{"formula": "Ba2Mg3CdSb4", "sg": "C222", "xc": "r²SCAN+rVV10", "formation energy from the elements [eV atom⁻¹]": -0.85}
{"formula": "Li₅Mn₃O₈", "sg": "#12", "xc": "r²SCAN+U+rVV10", "remark": "the magnetic order is undecided", "net magnetization [μB/atom]": 0.62}
{"formula": "Li₂NiH₇", "sg": "#225", "xc": "DFT-r2SCAN", "average volume per atom [Å^3/atom]": 6.2}
{"formula": "FeSI", "sg": "#24", "xc": "DFT-r2SCAN", "computed minimum direct energy gap [eV]": 1.14}
{"formula": "La2Co2GaSi", "sg": "P4mm", "case": "double counting: fixed, kelvin: 600", "xc": "PBEsol+DMFT at 600 K with a fixed double counting, paramagnetic", "gap in the paramagnetic DMFT spectral function [eV]": 0.0, "DMFT mass renormalization": 1.4, "Sommerfeld coefficient γ per formula unit from DMFT [mJ/(mol K²)]": 22.0, "largest PM-state long-lived site magnetic moment along one axis calculated with DMFT [μB]": 0.4, "largest equal-time local moment along one axis in DMFT [μB]": 1.47}
{"formula": "FeNi₄Al₃", "sg": "#229", "xc": "DFT-r2SCAN", "net magnetization [μB/atom]": 0.00}
{"formula": "ZrMn₂", "sg": "#194", "xc": "DFT-r2SCAN", "elastic shear modulus [GPa]": 80, "Young's modulus (Y) [GPa]": 182}
{"formula": "K₂Ru₃BeP₄", "sg": "#21", "xc": "r²SCAN+rVV10", "net magnetization [μB/atom]": 0.00}
{"formula": "KPdS₂", "sg": "#63", "xc": "the learned potential PET-MAD, at its own relaxed structure and not DFT's", "equilibrium volume predicted by a machine-learned interatomic potential [Å^3/atom]": 24.33, "ML-potential energy of formation for structures optimised with the same potential [eV atom⁻¹]": -0.712, "formation energy with respect to competing phases, with relaxations and energies from the same ML interatomic potential [meV per atom]": 125}
{"formula": "LiNi₂CuB₂", "sg": "#4", "xc": "DFT-r2SCAN", "crystallographic density D_x [g/cm³]": 5.90, "formation energy ΔE_cp relative to the most competing phases [meV per atom]": 42, "crystal binding energy relative to isolated atoms [eV atom⁻¹]": 4.77, "DOS at E_F [per eV per atom]": 0.27}
{"formula": "RbNi(CN)₂Br", "sg": "#139", "xc": "DFT-r2SCAN", "average volume per atom [Å^3/atom]": 20.6}
{"formula": "sulvanite-type copper niobium selenide", "xc": "DFT-r2SCAN", "average volume per atom [Å^3/atom]": 22.7}
{"formula": "ThVO₄", "sg": "#141", "xc": "DFT-HSE06", "computed minimum direct energy gap [eV]": 2.56}
{"formula": "AgV₂O₅", "sg": "#12", "xc": "DFT-r2SCAN", "highest magnetic moment on any atom [μB]": 0.52, "magnetization [T]": 0.12, "FM stabilisation energy against the most favourable competing order [meV per magnetic atom]": 0.0}
{"formula": "CaMg₂Bi₂", "sg": "#164", "xc": "DFT-PBE", "formation energy from the elements [eV atom⁻¹]": -0.56}
{"formula": "NaLaAlF₇", "sg": "#4", "xc": "a learned potential, on a structure that the potential relaxed and DFT didn't", "volume after relaxation with a machine-learning interatomic potential instead of DFT [Å^3/atom]": 12.74, "E_f (MLIP energy and geometry, not DFT-relaxed) [eV atom⁻¹]": -3.956, "MLIP energy above competing phases (MLIP-relaxed structure, no DFT relaxation) [meV per atom]": 39}
{"formula": "mercuric fluorosilicate", "sg": "#148", "xc": "r²SCAN+rVV10", "net magnetization [μB/atom]": 0.00}
{"formula": "LaCu₂O₄", "sg": "#88", "xc": "DFT-r2SCAN", "average volume per atom [Å^3/atom]": 12.0}
{"formula": "Ta2BAs", "sg": "P63/mmc", "xc": "r²SCAN+rVV10", "net magnetization [μB/atom]": 0.00}
{"formula": "RbNbO₂", "sg": "#194", "xc": "r²SCAN+rVV10", "net magnetization [μB/atom]": 0.00}
{"formula": "KLi₂F₃", "sg": "#71", "xc": "DFT-r2SCAN", "computed band gap [eV]": 8.22}
{"formula": "LiNiFeV2O8", "sg": "Cm", "xc": "r²SCAN+U", "crystallographic density D_x [g/cm³]": 4.01, "formation energy ΔE_cp relative to the most competing phases [meV per atom]": 15}
{"formula": "Rh₂TiAl", "sg": "#139", "xc": "DFT-r2SCAN", "formation energy from the elements [eV atom⁻¹]": -1.08}
{"formula": "CoO", "sg": "C2/m", "expt.": "CoO (Fm-3m): volume 9.68 Å³/atom (diffraction)", "xc": "r²SCAN+U", "average volume per atom [Å^3/atom]": 9.7}